Simulation summary

compound & space group & case & method & remark & volume [Å³ per atom] & measured \\
\hline
GePtS$_2$Se$_2$ & No. 44 & - & PET-OMat-S (machine-learned potential) & - & 22.1 & - \\
β-zirconium monosilicide & No. 63 & +2% isotropic strain within the (010) plane & HISS & - & 17.9 & unstrained ZrSi (Cmcm): volume = 17.49 Å³/atom (diffraction) \\
MgAg$_2$GeSeTe$_3$ & No. 8 & - & DFT (PBEsol) & - & 29.5 & - \\
Zn$_3$S$_2$Te & No. 156 & - & DFT (PBEsol) & - & 21.9 & - \\
FeMoV$_2$ & No. 225 & - & MACE-MPA-0 (machine-learned potential) & - & 13.2 & - \\
RhRuSr$_2$Ge$_2$ & No. 115 & - & PET-OMat-S (machine-learned potential) & doubtful: it relaxed to a cell whose proportions differ from the given one's by over 8% & 25.5 & - \\
Ti$_4$Ag & No. 139 & - & r2SCAN+rVV10 & - & 17.0 & - \\
MgHfZrPd & P4mm & - & DFT-LDA & - & 18.8 & - \\